Simulation summary

When Pb5Hf3Ti2O15 (Cm) is calculated with DFT (r2SCAN), the mean atomic volume is 14 Å³/atom.
When Nb3SeS3 (P63/m) is calculated with r²SCAN+D4, the mean atomic volume is 20 Å³/atom.
We ran r²SCAN+rVV10 on Hg5Tl7 (C2/m) and found that its mean atomic volume is 27 Å³/atom.
We ran r²SCAN+U on Li5Ni3Ti2O10 (P-1) and found that its mean atomic volume is 9 Å³/atom.
When Na2In2GeSe6 (Cc) is calculated with r²SCAN+rVV10, the mean atomic volume is 28 Å³/atom. When Na2In2GeSe6 (Cc) is measured, the volume is 28.33 Å³/atom (293 K, diffraction).
We ran hybrid DFT (HSE06) on ZnNiTe3O8 (C2) and found that its mean atomic volume is 15 Å³/atom.
When MgPdTe (Pnma) is calculated with DFT (r2SCAN), the mean atomic volume is 21 Å³/atom.
We ran DFT (r2SCAN) on Ti2Ge3Si (Pmma) and found that its mean atomic volume is 16 Å³/atom.
When NiPdSi2 (P21/m) is calculated with DFT (r2SCAN), the mean atomic volume is 13 Å³/atom.
When RbIrAs (P4/nmm) is calculated with optB86b-vdW, the mean atomic volume is 30 Å³/atom.
When thallium chloride (TlCl) (Cmcm) is calculated with optB86b-vdW, the mean atomic volume is 30 Å³/atom. As measured, TlCl (Pm-3m) has a volume of 29.68 Å³/atom (diffraction).
When Ti4C3 (C2/m) is calculated with DFT (r2SCAN), the mean atomic volume is 12 Å³/atom.
We ran DFT (r2SCAN) on Sm2RhAl4Ge2 (I4/mmm) and found that its mean atomic volume is 20 Å³/atom.
We ran r²SCAN+rVV10 on NaPb3Cl7 (Cmcm) and found that its mean atomic volume is 29 Å³/atom.
We ran DFT (r2SCAN) on Sc2Ti3Si4 (P21/c) and found that its mean atomic volume is 16 Å³/atom.
When HfTa2N4 (Cmcm) is calculated with DFT (r2SCAN), the mean atomic volume is 11 Å³/atom.
When Sr2CoTaO6 (Fm-3m) is calculated with r²SCAN+U, the mean atomic volume is 12 Å³/atom.
When magnesium gallate (MgGa2O4) (P4122) is calculated with hybrid DFT (HSE06), the mean atomic volume is 10 Å³/atom.
We ran DFT (r2SCAN) on MgHg4Te5 (I-4m2) and found that its mean atomic volume is 35 Å³/atom.
We ran DFT (r2SCAN) on Y4ThN4 (R-3m) and found that its mean atomic volume is 17 Å³/atom.
When YSc15Ge16O56 (R-3m) is calculated with DFT (r2SCAN), the mean atomic volume is 10 Å³/atom.
When Ba2PtGa (Amm2) is calculated with r²SCAN+rVV10, the mean atomic volume is 32 Å³/atom.
We ran DFT (r2SCAN) on Sr3(BO3)P (P63/mmc) and found that its mean atomic volume is 19 Å³/atom. Measurements on Sr3(BO3)P (P63/mmc) find a volume of 19.02 Å³/atom (diffraction).
We ran DFT (r2SCAN) on MnFeSi2 (Immm) and found that its mean atomic volume is 12 Å³/atom.
We ran r²SCAN+rVV10 on Lu2GeTe (I41/amd) and found that its mean atomic volume is 25 Å³/atom.
When V64AuSi31C32 (P-6m2) (spin-unpolarized) is calculated with DFT (r2SCAN), the mean atomic volume is 11 Å³/atom.
When ScPtCu2 (P4/mmm) is calculated with DFT (r2SCAN), the mean atomic volume is 15 Å³/atom.
We ran r²SCAN+rVV10 on Mg3Pd4In2 (P-3m1) and found that its mean atomic volume is 17 Å³/atom.
We ran r²SCANh on ZnTeO4 (P2/c) and found that its mean atomic volume is 11 Å³/atom.
When K4SnO4 (P-1) is calculated with DFT (r2SCAN), the mean atomic volume is 20 Å³/atom. Experimentally, it has a volume of 19.83 Å³/atom (diffraction).
When Cd15IrO8Te8 (P1) is calculated with DFT (r2SCAN), the mean atomic volume is 23 Å³/atom.
We ran r²SCAN+rVV10 on pyrochlore Hg2Ru2O7 and found that its mean atomic volume is 12 Å³/atom. Measurements on it find a volume of 12.06 Å³/atom (293 K, diffraction).